With PBE0@PBE, we obtain for tetragonal ordered Ge<sub>0.5</sub>Si<sub>0.5</sub>O<sub>2</sub> (space group I4<sub>1</sub>md, no. 109) (under uniaxial strain of +0.75% in the [001] direction) a calculated smallest direct gap of 5.670 eV.

Calculations on triclinic NaH<sub>4</sub>N<sub>3</sub>C<sub>3</sub>O<sub>4</sub> (space group P-1, no. 2) with r²SCAN+D3(BJ) yield a calculated smallest direct gap of 5.069 eV. Measurements on NaH4N3C3O4 (P-1) find an optical gap of 5.06 eV (powder, UV/Vis absorption edge).

Calculations on triclinic KLi<sub>4</sub>NbO<sub>5</sub> (space group P-1, no. 2) with HSE06@PBE yield a calculated smallest direct gap of 6.070 eV.

With HSE06, we obtain for B1 gallium mononitride a calculated smallest direct gap of 3.658 eV. Experiment gives GaN (hexagonal, P63mc) a band gap of 3.4 eV.

With LDA, we obtain for monoclinic SbFeO<sub>2</sub>F<sub>2</sub> (space group C2/c, no. 15) a calculated smallest direct gap of 0.397 eV.

Calculations on PbFe2TiO6 (space group R3) (+1% biaxial strain in the (0001) plane) with PBE0 yield a calculated smallest direct gap of 3.321 eV and a largest spin moment on one atom of 4.133 μB.

With PBEsol, we obtain for Sc4YInN6 (space group Pm) a calculated smallest direct gap of 0.464 eV.

With HSE06@PBE, we obtain for a two-dimensional (2D) nanosheet of GeInSbSe<sub>4</sub> a calculated smallest direct gap of 0.933 eV.

With HSE06, we obtain for rhombohedral AlScCl<sub>6</sub> (space group R3, no. 146) a calculated smallest direct gap of 5.431 eV.

With HSE03+SOC, we obtain for tetragonal ordered InAs<sub>0.5</sub>Sb<sub>0.5</sub> (space group P-4m2, no. 115) (remark: doubtful: the gap is so narrow that the bands may be crossed or inverted) a calculated smallest direct gap of 0.069 eV. In experiments on InAs0.5Sb0.5 (alloy, zinc blende, F-43m), the band gap is 0.11 eV (film, 5 K, magneto-infrared transmission).

Calculations on wurtzite MgTe (space group P63mc) with PBEsol yield a calculated smallest direct gap of 2.386 eV. In experiments on it, the band gap is 3.49 eV (β, wurtzite, direct).

With LDA, we obtain for CdGeSb2Se5 (space group P3m1) a calculated smallest direct gap of 0.162 eV.

Calculations on monoclinic ordered Ge<sub>0.2</sub>Si<sub>0.8</sub>C (space group Cm, no. 8) with HSE06@PBE yield a calculated smallest direct gap of 2.952 eV.

Calculations on trigonal ordered Ga<sub>0.5</sub>Al<sub>0.5</sub>N (space group P3m1, no. 156) (fixed InAlN<sub>2</sub> cell) with GW (G0W0 from PBE) yield a calculated smallest direct gap of 2.240 eV.

Calculations on BaSrTi2O6 (space group P4mm) (-0.8% biaxial strain in the (001) plane) with LDA+SOC yield a calculated smallest direct gap of 1.826 eV. Experiment gives BaSrTi2O6 (alloy, Pm-3m) a smallest direct gap of 3.96 eV (film, optical transmittance).

With HSE06@PBE, we obtain for monoclinic zinc tungsten oxide a calculated smallest direct gap of 4.674 eV.

With WC, we obtain for orthorhombic ordered Mg<sub>0.5</sub>Cd<sub>0.5</sub>Se<sub>0.25</sub>Te<sub>0.75</sub> (space group Fmm2, no. 42) a calculated smallest direct gap of 1.321 eV.

With r2SCAN, we obtain for GaAl4P5 (space group Cm) a calculated smallest direct gap of 2.394 eV.

Calculations on trigonal ordered CdS<sub>0.75</sub>Te<sub>0.25</sub> (space group P3m1, no. 156) with HSE06 yield a calculated smallest direct gap of 0.785 eV.

Calculations on Cs3Cl2Br (space group P-6m2) with PBE+D3(BJ) yield a calculated smallest direct gap of 4.565 eV.

Calculations on rhombohedral ordered Cs<sub>2</sub>Hf<sub>0.5</sub>Ti<sub>0.5</sub>Cl<sub>6</sub> (space group R-3m, no. 166) with HSEsol yield a calculated smallest direct gap of 3.701 eV.

With HSE06@PBE, we obtain for hexagonal AlB<sub>7</sub>N<sub>8</sub> (space group P-6m2, no. 187) (2 GPa) a calculated smallest direct gap of 3.940 eV.

With LDA, we obtain for orthorhombic RbNa<sub>5</sub>S<sub>6</sub> (space group Amm2, no. 38) (+1.5% biaxial strain parallel to (010)) a calculated smallest direct gap of 1.560 eV.

With LDA, we obtain for trigonal ordered ZnSe<sub>0.5</sub>Te<sub>0.5</sub> (space group P3m1, no. 156) a calculated smallest direct gap of 0.482 eV. Measurements on ZnSe0.5Te0.5 (alloy, F-43m) find a band gap of 2.12 eV.